Calculated properties

Compound; Symmetry; Case; Theory; Remark; Result; experiment
indium vanadate-V; -; (001) biaxial strain, ε = +1.6%; hybrid DFT (HSE06); -; calculated Eg^dir 3.018 eV; -
S₂Se₂Sn₂Te₂Ti; C2/m, #12; (100) biaxial strain, ε = -1%; r2SCAN+D3(BJ); -; cell volume per atom 26.3 A^3/atom; -
InLiNbRh; F4̄3m, #216; at the lattice parameters of LiNbRhAl; DFT-PBEsol; -; calculated Eg^dir 1.029 eV; -
BInIr₃; R3̄m, #166; -; DFT (LDA); -; average DOS within approximately ±0.2 eV of the Fermi level 0.621 states/eV per atom; -
CaI₃In; R3m, #160; -; r2SCAN+rVV10; -; enthalpy of formation -1.46 eV per atom; -
FeCd2Al3Ga3; P-62m; -; DFT (LDA); -; calculated E_gap 0.00 eV; -
C₂N₂O₆Se₂; C2/c, #15; -; rVV10; -; "hole eff. mass (directional harmonic avg.) 3.762 mₑ; Voigt–Reuss–Hill shear modulus 7.43 GPa; Young's modulus (Voigt–Reuss–Hill average) 19.24 GPa; VRH Poisson's ratio 0.294"; -
Bi₂GeS₄; I4̄m2, #119; -; r2SCAN+rVV10; -; cell volume per atom 24.3 A^3/atom; -
Al₇As₃P₂Sb₂; R3m, #160; -; DFT (r2SCAN); -; me* 0.35 mₑ; -
O₆RuSrTe; P3̄1c, #163; -; MACE-MPA-0+D3(BJ) (machine-learned potential); -; enthalpy of formation -1.76 eV per atom; -
Se₄Sn₃; C2/m, #12; -; DFT-PBEsol; -; cell volume per atom 27.3 A^3/atom; -
ordered In₀.₅Ga₀.₂₅Al₀.₂₅As; P3m1, #156; -; DFT-PBEsol; -; "C44 25.22 GPa; VRH Poisson's ratio 0.286; Vickers hardness (empirical model) 4.629 GPa; vL (polycrystal) 4.478 km/s; polycrystalline transverse sound velocity 2.452 km/s; θD from elastic constants 276.6 K"; -
AgBr₆K₂Mn; C2/m, #12; opposite spins on successive (110) layers; DFT (r2SCAN); -; "largest atomic spin magnetic moment 4.050 μB; energy difference ΔE with respect to the ferromagnetically initialised state 61.87 meV per Mn atom"; -
Co₂Fe₃Pd₂; Cm, #8; at the lattice parameters of Mn₂Fe₃Co₂; hybrid DFT (HSE06); -; calculated E_gap 0.00 eV; -
Ge₂Mn₂U; I4/mmm, #139; (001) biaxial strain, ε = +1.2%; DFT (r2SCAN); doubtful; "E(ε) − E(0) 2.394 meV per atom; avg. in-plane stress (+ = tension) 1.801 GPa"; -
B₆NP₅; Pmm2, #25; (001) biaxial strain, ε = +3%; PET-MAD-S 1.6 (machine-learned potential); -; cell volume per atom 11.2 A^3/atom; -
F₆SbTl₃; R3, #146; -; MS-PBEl; -; me* 1.01 mₑ; -
Rb2VCl2Br4; I4/mmm; spins 120° spiral; DFT-PBEsol; -; magnetic moment per atom 0.00 μB/atom; -
HfSbV; I4/mmm, #139; (110)-plane biaxial strain: +1%, cell clamped out of plane; vdW-DF-cx; -; average DOS within approximately ±0.2 eV of the Fermi level 0.584 states/eV per atom; -
η2-AlCu; -; (001) biaxial strain, ε = +0.75%; DFT (r2SCAN); -; "largest Cu–ligand distance in the first coordination shell 2.733 angstrom; εzz (z normal to the (001) plane) -0.494 %"; -
WIrNi4; F-43m; -1.5% biaxial strain in the (001) plane; optB88-vdW; -; average DOS within approximately ±0.2 eV of the Fermi level 1.031 states/eV per atom; -
C2H6Cd; P21/c; -; rVV10; -; cell volume per atom 10.4 A^3/atom; volume = 11.16 Å³/atom (150 K, diffraction)
ordered LiGaS₁.₅Te₀.₅; C2, #5; -; hybrid DFT (HSE06); -; calculated E_gap 3.53 eV; -
ordered NbCoSi₀.₅Ge₀.₅; P4̄m2, #115; uniaxially strained by +2.4% along [001], zero transverse strain; DD-r2SCANH; -; calculated E_gap 1.36 eV; -
Ca₂Cu₄Ga₃Mg; P4̄m2, #115; -; DFT-PBEsol; without LO-TO splitting; maximum zone-center phonon frequency (no LO-TO splitting) 267 cm⁻¹; -
RuTa; P4/mmm, #123; -0.75% uniaxial deformation along [001]; hybrid DFT (HSE06); -; calculated E_gap 0.00 eV; -
baddeleyite-type NOTa; -; P = 15 GPa; hybrid DFT (HSE06); -; calculated Eg^dir 3.323 eV; NOTa (P21/c) at ambient pressure: smallest direct gap = 2.67 eV (powder, optical)
BiCa₄ClSe₂; I4/mmm, #139; -; MACE-MPA-0 (machine-learned potential); -; lowest optical phonon frequency at Γ (imaginary shown as negative) 59.33 cm⁻¹; -
Li₂Sn₂Y; P4/nmm, #129; -; AM05; -; calculated E_gap 0.00 eV; -
ScAlN2; C2/m; on the lattice of GaAlN2; DFT-PBEsol; -; calculated Eg^dir 1.516 eV; -
AlF₆Ir; R3̄, #148; -; DFT-PBEsol; -; "Voigt–Reuss–Hill shear modulus 40.22 GPa; Young's modulus (Voigt–Reuss–Hill average) 93.59 GPa; C11 91.23 GPa; C12 -5.13 GPa; C13 41.69 GPa"; -
F₆RhSr; R3̄m, #166; -; BEEF-vdW; -; "average DOS within approximately ±0.2 eV of the Fermi level 0.783 states/eV per atom; spin polarisation near the Fermi level -98.42 %; largest atomic spin magnetic moment 0.659 μB"; -